Nb4N5 (space group I4/m), (110) face, 9.7-Å-thick slab by r2SCAN+SOC (remark: doubtful: it includes the strain energy of another functional's geometry) → surface energy γ 2.3 J/m2
La2Pd3Zn4Al (space group P-4m2), neutral Pd vacancy defect (5-fold site), 30-atom cell, μ_i = μ_i(pure element) by r2SCAN → ΔE_f 1.6 eV
In3Ga5As8 (space group Fmm2), neutral antisite Ga on the In sublattice (site 2 of 2), 32-atom cell, μ_i = μ_i(pure element) by LDA (remark: doubtful: it includes the strain energy of another functional's geometry) → ΔE_f -0.1 eV
CrNi3Mo4B4 (space group Aem2) by HSE06 (remark: doubtful: it includes the strain energy of another functional's geometry) → formation energy referenced to the P4/nbm phases of CrMoB and NiMoB 12.26 meV atom⁻¹
Ca2Al2O5 (space group Ima2), Pd substituting for Ca, site fraction 1/8 by PBEsol → M_tot per cell 2 Bohr magnetons, largest single-site spin moment (m_max) 1.192 Bohr magnetons
Y2In3Al3N8 (space group P-4), neutral Y vacancy defect (site 2 of 2), 32-atom cell, μ_i = μ_i(pure element) by HSE06 → ΔE_f 9.1 eV
ScIn2S4 (space group Imma), neutral In vacancy defect (4-fold site), supercell size: 28 atoms by r2SCAN+SOC → density of states within about 0.4 eV of the Fermi energy 0.195 states/eV per atom
YPt2Pd3 (space group R-3m), (0001) face, 14.0-Å-thick slab by r2SCAN → surface energy γ 1.5 J/m2
TiPt5Au3 (space group Imm2) by HSE06 → volume 16 Å3/atom
RhCo3Pt (space group R3m), (11-20) face, 5.2-Å-thick slab by PBEsol → density of states within about 0.2 eV of the Fermi energy 1.259 states/eV per atom, spin polarization near the Fermi level -40.68 %, largest single-site spin moment (m_max) 1.991 Bohr magnetons
VSn2S4Se2 (space group C2/m), atomically thin sheet, layer count 2 by rev-vdW-DF2 → work function φ 5.9 eV
BaTiH4 (space group R-3m), neutral H vacancy (9-fold site), 42-atom cell by optB86b-vdW (remark: doubtful: the cells may differ in a second way, such as a distortion that only some of them made, so their differences needn't come from the stated change) → density of states within about 0.4 eV of the Fermi energy 0.350 states/eV per atom
Mo5Si3 (space group C2/c), Cu substituting for Si (next to 8 Mo and 2 Si), 1 in 12 by PBEsol → density of states within about 0.4 eV of the Fermi energy 0.618 states/eV per atom
Ag2CuAlSe4 (space group I-4), neutral antisite Se on the Ag sublattice (site 1 of 2), supercell size: 32 atoms by r2SCAN → density of states within about 0.4 eV of the Fermi energy 0.553 states/eV per atom
Fe2PdAl2B2 (space group Cmmm), (100) face, 7.2-Å-thick slab by HSE06 → density of states within about 0.2 eV of the Fermi energy 0.285 states/eV per atom, spin polarization near the Fermi level -11.27 %, largest single-site spin moment (m_max) 2.562 Bohr magnetons
Ti2Sn (space group I4/mmm), (001) surface, 13.5 Å film by vdW-DF2 → density of states within about 0.2 eV of the Fermi energy 1.793 states/eV per atom
ZrNi2Sn (space group P6_3/mmc) by MACE-MPA-0 (machine-learned potential) → volume 16 Å3/atom; vs lab value: ZrNi2Sn (Fm-3m): volume 15.38 Å³/atom (diffraction)
Mg14CrGa (space group P-6m2), neutral Mg vacancy defect (next to 2 Ga and 10 Mg), 32-atom cell, μ_i = μ_i(pure element) by PBEsol (remark: doubtful) → ΔE_f 0.9 eV
GeSi5 (space group Amm2), Ga substituting for Ge, site fraction 1/12 by HSE06 (remark: doubtful: the k-mesh, or the interpolation on it, may be too coarse) → calculated maximum gap around the Fermi energy 0.771 eV
BaPd2Cu3 (space group P6/mmm), neutral Cu vacancy defect, 36-atom cell, μ_i = μ_i(pure element) by HSE06 (remark: doubtful: it includes the strain energy of another functional's geometry) → ΔE_f 0.9 eV
BiSb3Se4Te2 (space group Cm), atomically thin sheet, layer count 3 by r2SCAN+D3(BJ) (remark: doubtful) → IP 5.5 eV
RuZnSn4 (space group I4/mcm), Mn substituting for Ru, site fraction 1/4 by r2SCAN → a-axis lattice constant 6.762 Å, lattice constant c 10.91 Å, average nearest-neighbor distance at the 10-coordinate dopant site 2.779 Å, relative change in volume per atom -0.746 %
Nb3Ni2 (space group I4/mmm), neutral antisite Ni on the Nb sublattice (14-fold site), supercell size: 25 atoms by LDA → density of states within about 0.4 eV of the Fermi energy 1.029 states/eV per atom
K4Hf3TiS8 (space group R-3m) by r2SCAN → volume 22 Å3/atom
Ir3Co (space group P-6m2), Ru substituting for Co, site fraction 1/9 by vdW-DF2 → density of states within about 0.4 eV of the Fermi energy 1.264 states/eV per atom, spin polarization near the Fermi level -0.67 %, M_tot per cell 13.14 Bohr magnetons, largest single-site spin moment (m_max) 1.545 Bohr magnetons
CdHg2SeTe2 (space group Cmc21) by r2SCAN → volume 33 Å3/atom
PbAt2 (space group C2/m), Te substituting for At, site fraction 1/24 by LDA → ΔE_sub 1.4 eV
Si7C3Ge4 (space group P1), Sn substituting for Si (site 6 of 7), site fraction 1/14 by HISS → density of states within about 0.4 eV of the Fermi energy 0.019 states/eV per atom
TiGa (space group P-1), neutral Ga self-interstitial, Ti-rich case, periodic cell with 32 atoms by PBEsol (remark: doubtful: it relaxed to a cell whose proportions differ from the given one's by over 8%) → ΔE_f 2.4 eV
ilmenite-type ZnTiO3 (space group R-3), V substituting for Zn, 25% V by HSE06 → calculated maximum gap around the Fermi energy 2.812 eV, calculated HOMO-LUMO gap 1.716 eV, M_tot per cell 3 Bohr magnetons, largest single-site spin moment (m_max) 2.306 Bohr magnetons; vs lab value: undoped ZnTiO3 (R-3): band gap 3.06 eV
Cu2HgGeS2Se2 (space group Fmm2) by PET-MAD-S 1.6+D3(BJ) (machine-learned potential) → formation enthalpy -0.4 eV per atom
BaSrMg2Bi4 (space group I4mm), Pb substituting for Bi (site 2 of 3), 1 in 20 by HISS → calculated HOMO-LUMO gap 0.000 eV